DFT results

Experiment gives unstrained KO3Cl (P21/m) a highest zone-centre phonon of 982 cm⁻¹ (Raman). Within PBEsol, monoclinic KO3Cl in P21/m (+2.25% shear strain between [100] and [010]) (remark: without LO-TO splitting) is found to have a top zone-centre optical mode of 937 1/cm.
Within PBE, a 2D sheet of stannic selenide is found to have an average nearest-neighbor distance of 2.742 Å, a vertical distance between the top and bottom atoms of 3.187 Å, a unit-cell parameter a of 3.864 Å and a mean bond length between the Se site and its 3 nearest neighbours of 2.742 Å.
ordered Cd0.25Zn0.75Te in Amm2 was studied in TPSS, where its calculated direct gap Eg,dir equals 1.028 eV.
In the lab, unstrained NaNbO3 (Pbcm) shows a smallest direct gap of 4.45 eV (295 K, spectroscopic ellipsometry). Within HSE06@PBE, sodium metaniobate in Amm2 (-3% uniaxial strain along [010]) is found to have a calculated direct gap Eg,dir of 4.747 eV.
Within HSE06+D3(BJ), In5AlAs6 in Cm (+3% uniaxial strain along [100]) is found to have a calculated direct gap Eg,dir of 0.524 eV.
TiHf2TaSi4 in Pmmm was studied in PBEsol, where its density of states within about 0.2 eV of the Fermi energy equals 0.530 states/eV per atom.
CsCuO2 in Cmcm (-0.75% biaxial strain in the (001) plane) was studied in TPSS (remark: doubtful), where its reciprocal of the direction-averaged inverse hole effective mass equals 3.521 m0.
Ge2ScGaS5 in P3m1 (at 6 GPa) was studied in rev-vdW-DF2, where its unit-cell parameter a equals 3.621 Å, its unit-cell edge length c equals 14.41 Å, its mass per unit volume equals 4.264 g/cm³, its average nearest-neighbor distance equals 2.502 Å, its shortest center-to-vertex distance in the Sc coordination polyhedron equals 2.451 Å and its maximum first-shell Sc–neighbour separation r_max equals 2.652 Å.
Within rev-vdW-DF2, Ge2SbGaSe5 in P3m1 is found to have an atomic volume of 23.5 A^3/atom.
ordered Ni2Ge0.25Si0.75 in Pm (-2.4% uniaxial strain along [001]) was studied in PBE, where its density of states within about 0.4 eV of the Fermi energy equals 0.413 states/eV per atom and its axial stress under uniaxial loading (tensile positive) equals -4.969 GPa.
Within r²SCAN, antimony arsenide in R3m (remark: without LO-TO splitting) is found to have a top zone-centre optical mode of 197 1/cm.
ordered LiCl0.2Br0.8 in I4/mmm was studied in PBEsol+D3, where its electron effective mass m* equals 0.32 m0.